## In3GaSe4 (Cm), +3.6% uniaxial strain along [010], other dimensions held
PBE+D3(BJ) results
E_strained − E_unstrained: 7.333 meV per atom
applied uniaxial stress (σ > 0 for tension): 2.235 GPa

## TaNbCo6 (P4/mmm), at 4 GPa
PET-OMAD-S (machine-learned potential) results
volume: 11.3 Å³ per atom

## simple cubic bismuth
AM05+SOC results
calculated energy gap: 0.00 eV
experiment: Bi (phase not stated): band gap = 0.8 eV (monolayer, planar honeycomb bonded to SiC(0001), topologically nontrivial gap)

## 2H-tungsten diselenide, -1% biaxial strain in the (0001) plane
rVV10 results
effective mass of electrons: 0.48 m0

## ZnGeCl6, sheet
HSE06@PBE results
calculated energy gap: 4.05 eV

## In2Ge2O7 (indium germanate) (Fd-3m, #227), -2% biaxial strain in the (001) plane
r2SCAN results
volume: 10.3 Å³ per atom
experiment: unstrained In2Ge2O7 (C2/m): volume = 12.54 Å³/atom (diffraction)

## Nb2W2MoS10, 2D form
r2SCAN results
lattice constant a: 3.264 Å
b-axis lattice constant: 28.28 Å
average nearest-neighbor distance: 2.416 Å
thickness excluding van der Waals radii: 3.115 Å

## Na3Co3GeO8 (P2/m)
PBEsol results
effective mass of electrons: 1.05 m0

## Ga5Al3P4As4 (Cm, #8)
GFN1-xTB (tight binding) results
G_Hill: 32.20 GPa
Young's modulus E in the Hill approximation: 81.57 GPa
ν_H: 0.267
Vickers hardness (empirical model): 4.862 GPa
v_L (polycrystal): 5.067 km/s
transverse elastic wave velocity in the polycrystal: 2.858 km/s

## LuS (lutetium monosulfide) (P63/mmc, #194)
PET-MAD-S 1.6 (machine-learned potential) results
heat of formation: -2.01 eV atom⁻¹
experiment: LuS (Fm-3m): formation enthalpy = -416.6 kJ/mol, or -2.159 eV/atom (powder, 298 K, Knudsen effusion mass spectrometry with Gibbs-Duhem integration)

## zircon-type BTaO4
PBE0@PBE results
calculated smallest valence-to-conduction band gap at the same k-point: 6.375 eV

## zinc-blende TaN (F-43m)
MACE-MPA-0 (machine-learned potential) results
E − E(P-62m): 177.4 meV per atom

## CuSbBr2I2 (P2/m, #10), at 1.5 GPa
r2SCAN+D3(BJ) results
remark: doubtful
harmonic mean of the directional hole effective masses: 0.927 m0

## Hf3ZrN4 (C2/m, #12)
PBE results
average DOS within approximately ±0.2 eV of the Fermi level: 0.319 states/eV per atom

## Hf4WSi5 (R-3m, #166)
r2SCAN results
average DOS within approximately ±0.2 eV of the Fermi level: 0.207 states/eV per atom

## γ-CuI (F-43m)
PET-OMat-S (machine-learned potential) results
v_L (polycrystal): 3.155 km/s
transverse elastic wave velocity in the polycrystal: 1.451 km/s
Debye temperature (elastic): 160.6 K
experiment: longitudinal speed of sound = 2.797 km/s (zincblende, single crystal, 300 K, Hill average of single-crystal constants, ultrasonic pulse), Debye temperature = 181 K (zincblende)